MgAl2Se4 (magnesium aluminum selenide) [I-4], bands: hse06, direction: fastest, kelvin: 300, field: 100, length: 50 / ensemble Monte Carlo (on r²SCAN's valleys corrected by HSE06) / electron mobility along the field by Monte Carlo 230 cm²/(V s)
Pd2Ga2O7 (palladium gallium oxide) [P2/m], (100)-oriented surface / r²SCAN / surface energy 1.20 J/m2
ZrMo6S8 [P-1] / HSE06 / theoretical least direct gap 0.97 eV / theoretical band gap with spin-orbit coupling 0.87 eV
trirutile magnesium ditantalate / r²SCAN / density 7.81 g/cm³ / energy above competing phases 6 meV/atom / cohesive energy 6.99 eV/atom
Nb3TiAg8Sr3O13 [C2], (11-1)-oriented surface / r²SCAN+rVV10 / surface energy 1.24 J/m2
Sc3As2S [Immm] / PBEsol / shear modulus 65 GPa / Young's modulus 159 GPa
CaP [Fm-3m] / r²SCAN (remark: the magnetic order is undecided) / net magnetic moment 0.00 μB/atom
La3AgIn2Te8 (lanthanum silver indium telluride) [I-42d] / HSE06 / theoretical least direct gap 1.99 eV
Na-Mg-Bi compound NaMg2Bi2 [C2/m] / r²SCAN+rVV10 / density 5.57 g/cm³ / energy above competing phases 56 meV/atom / cohesive energy 2.33 eV/atom / states at Fermi level 0.12 per eV per atom
Ni3Ge (nickel germanide) [P63/mmc], (0001)-oriented surface, no spin / r²SCAN / surface energy 1.71 J/m2
In2ThF6 (indium thorium fluoride) [P-62m] / r²SCAN / formation energy -3.23 eV/atom
Ta2ZnCuCaN5 [Cc] / HSE06 / theoretical least direct gap 2.93 eV / theoretical band gap with spin-orbit coupling 2.75 eV / density 7.23 g/cm³ / energy above competing phases 125 meV/atom
LaBiTe (lanthanum bismuth telluride) [P4/nmm] / r²SCAN+D4 / density 8.05 g/cm³ / energy above competing phases -85 meV/atom / states at Fermi level 0.13 per eV per atom
TiGe2O6 [C2/c] / r²SCAN / lattice thermal conductivity in its best direction at 300 K by the Boltzmann equation in r2SCAN 4.86 W/(m K)
NaLiBeF4 (sodium lithium beryllium fluoride) [I-4], (110)-oriented surface / r²SCAN (remark: perhaps lowered by a distortion) / surface energy 0.46 J/m2
antimony sesquioxide [Iba2] / LDA / volume 15.3 Å³/atom; vs experimental value: Sb2O3 (Fd-3m): volume 17.10 Å³/atom (diffraction)